PET-OMat-S (machine-learned potential) predicts that Ti2IrPdSi4 (space group Pm) has an average volume per atom of 15 Å3/atom.
DFT-PBE predicts that GaAl2PAs2 (space group I-4m2) (+1% biaxial strain in the (001) plane) (remark: doubtful) has a direction-averaged optical dielectric constant of 10.40 and an isotropically averaged refractive index n(λ → ∞) of 3.226.
DFT-PBE gives H2MgNi (space group P4/mmm, no. 123) ((001)-plane biaxial strain: +2%) (remark: doubtful) a strain-induced change in total energy of 4.845 meV atom⁻¹.
rSCAN gives Cs2N2SeZn3 (space group P6/mmm, no. 191) (pressurized to 1.5 GPa) a calculated lowest direct band-gap energy E_dir of 0.726 eV.
AM05 predicts that AlTh (space group Cmcm, no. 63) (+3.6% axial strain along [100] at fixed cross-section) has an electronic density of states near the Fermi level (within about 0.2 eV) of 1.016 states/eV per atom, a Fermi velocity averaged over the Fermi surface of 3.470 10⁵ m/s, a strain-induced change in total energy of 9.429 meV atom⁻¹ and an axial stress under uniaxial loading (tensile positive) of 3.427 GPa.
SevenNet-l3i5 (machine-learned potential) gives AgAu4In (space group R3, no. 146) ((0001)-plane biaxial strain: +1%) a strain-induced change in total energy of 0.493 meV atom⁻¹ and a ⟨σ∥⟩ (tension positive) of 0.414 GPa.
PBE+U predicts that Co2O12Rb3Ta3 (space group P-62m, no. 189) has an average volume per atom of 16 Å3/atom.
DFT-PBE predicts that As2Ga4PSb (space group Pm, no. 6) has a ⟨d⟩ from the Ga site to its 4 NNs of 2.517 angstrom.
DFT-HSE06 gives CrS2Se2W (space group P3m1, no. 156) (ε_biax = -3% in the (0001) plane, all other strains zero) a calculated lowest direct band-gap energy E_dir of 1.264 eV.
DFT-PBEsol gives LaYO3 (space group P3m1) (+2% uniaxial strain along [0001], other dimensions held) an average nearest-neighbor distance ⟨dNN⟩ of 2.340 angstrom, a shortest Y nearest-neighbour distance of 2.232 angstrom and a maximum distance from Y to its first-shell neighbors of 2.572 angstrom.
r2SCAN+rVV10 predicts that Bi2NiO6Sn (space group Cm, no. 8) (remark: not the ground state; doubtful: it includes the strain energy of another functional's geometry) has a ΔEf of -1.4 eV per atom.
DFT-PBE gives m-B3Ni4 (ε_biax = +3% in the (100) plane, all other strains zero) an average nearest-neighbor distance ⟨dNN⟩ of 2.020 angstrom, a shortest B nearest-neighbour distance of 1.884 angstrom and a maximum distance from B to its first-shell neighbors of 2.163 angstrom.
DFT-PBE gives rock salt zirconium(IV) carbide (space group Fm-3m, no. 225) an electronic density of states near the Fermi level (within about 0.2 eV) of 0.153 states/eV per atom, a Fermi velocity averaged over the Fermi surface of 5.581 10⁵ m/s, a Hill-averaged shear modulus GH of 161.7 GPa, a VRH-averaged elastic modulus E of 391.1 GPa, an elastic stiffness coefficient c11 of 459.7 GPa and an elastic stiffness coefficient c12 of 106.7 GPa. When it is measured, the shear modulus is 162 GPa (298 K), the Young's modulus is 390 GPa (293 K), the C11 is 472 GPa (cubic, single crystal, 298 K) and the C12 is 98.7 GPa (rock salt, single crystal).
PW91 predicts that Cu2PtNi (space group P3m1) has a calculated band gap Eg of 0.0 eV.
DFT-HSE06 predicts that WMoSe4 (space group P-6m2) has a calculated lowest direct band-gap energy E_dir of 1.881 eV. In experiments on WMoSe4 (alloy, P63/mmc), the smallest direct gap is 1.56 eV (optical absorption at room temperature).
DFT-PBEsol predicts that WMo2Si6 (space group C222) has a lowest optical phonon frequency at Γ (imaginary shown as negative) of 169.8 cm⁻¹.
PET-MAD-S 1.6+D3(BJ) (machine-learned potential) predicts that w-aluminium nitride (lattice parameters set to GaN values) has a compression modulus of 143 GPa. As measured, unstrained AlN (wurtzite, P63mc) has a bulk modulus of 210.4 GPa (derived from measured elastic constants).
DFT-PBEsol predicts that fcc elemental cadmium has an average volume per atom of 21 Å3/atom. As measured, Cd (P63/mmc) has a volume of 21.59 Å³/atom (diffraction).
RPBE gives rock salt titanium(III) nitride ((110)-plane biaxial strain: -1%) an electronic density of states near the Fermi level (within about 0.2 eV) of 0.433 states/eV per atom, a Fermi velocity averaged over the Fermi surface of 6.878 10⁵ m/s, a strain-induced change in total energy of 3.411 meV atom⁻¹ and a ⟨σ∥⟩ (tension positive) of -5.628 GPa.
DFT-PBEsol predicts that BaHf2O6Sr (space group P4/mmm, no. 123) ((110)-plane biaxial strain: +0.5%) has an average volume per atom of 14 Å3/atom.
DFT-PBE predicts that ordered Si0.625Ge0.375 (space group P-43m, no. 215) has a compression modulus of 78 GPa.
r2SCAN+D3(BJ) gives Cl2I2Nb (space group Immm, no. 71) (remark: doubtful) a harmonic average of the effective mass of holes over crystal directions of 3.649 m_e.
DFT-PBE gives CoGa3Tb (space group Pm-3m, no. 221) a unit cell dimension a of 6.336 angstrom.
PET-OMat-S (machine-learned potential) predicts that C2NbSi (space group P3m1, no. 156) has an average volume per atom of 12 Å3/atom.